Simulation summary

* TaPt7 in C2/m, No. 12, neutral Ta antisite on the Pt site (Ta_Pt) (next to 9 Pt and 3 Ta), 32-site supercell, μ_Ta at the Ta-rich limit: MACE-MPA-0 (machine-learned potential) defect formation energy -1.47 eV
* γ-GaSe, vanadium incorporated on the Ga sublattice (site 2 of 2), 12.5% V doping: r2SCAN+rVV10 net spin moment of the cell 2 μB, largest spin moment on one atom 1.919 μB
* La3Co2Ni4 in C2/m, No. 12, Y incorporated on the La sublattice (Y_La) (site 2 of 2), 1 of 9 replaced: DFT-PBEsol density of states within about 0.4 eV of the Fermi level 0.901 states/eV per atom
* Zr2TiAl3 in P63/mmc, No. 194, (10-10) face, 14.0 Å thick: DFT-r2SCAN density of states within about 0.2 eV of the Fermi level 0.972 states/eV per atom
* Li3As in P63/mmc, No. 194, (0001) face, 7.8 Å thick: GW (G0W0 from r2SCAN) calculated band gap 2.61 eV
* Pd3Pt2NiGe3 in Pm, No. 6, Si incorporated on the Pt sublattice (Si_Pt) (4-fold site), 1 of 8 replaced: MACE-MPA-0 (machine-learned potential) substitution energy 1.78 eV
* SrPdPO5 in C2/c, No. 15, neutral Li interstitial defect (Li_i), vs. pure elements, 32 atoms/cell: rMS-RPBEl (remark: doubtful: it includes the strain energy of another functional's geometry) defect formation energy -2.57 eV
* RuCu5 in C2/m, neutral Ru vacancy, 30-atom cell, Ru-rich: DFT-PBEsol defect formation energy 0.96 eV
* chalcopyrite AgInTe2: r2SCAN0 calculated widest gap near the Fermi level 1.792 eV, calculated gap between filled and empty levels 1.792 eV; vs measured: band gap 0.96 eV
* CsKZnSn in P21/m, No. 11: DFT-PBEsol lattice constant a 6.495 Å, lattice constant b 6.405 Å, lattice constant c 7.679 Å
* thortveitite-type Sc2Si2O7, Mn incorporated on the Sc sublattice (Mn_Sc), 1 of 6 replaced: vdW-DF-C09 net spin moment of the cell 4 μB, largest spin moment on one atom 3.596 μB
* Sr2Cu2CoO2S2 in I4/mmm, No. 139: DFT-PBEsol energy of formation -1.40 eV/atom
* LaRuSi2 in P21/m, Au substituting for Ru, 1 in 8: HSE12s density of states within about 0.4 eV of the Fermi level 0.292 states/eV per atom
* ordered Mg0.8Cd0.2Te in R3m, No. 160, (11-20) face, 9.1 Å thick: HLE16 electron affinity 3.99 eV
* CsPbAs in R3m, No. 160, (010) face, 6.5 Å thick: DFT-r2SCAN calculated smallest direct gap 0.681 eV
* Cu2Ti3CrS8 in R-3m: DFT-HSE06 (remark: not the ground state; doubtful) spin polarisation near the Fermi level -72.56 %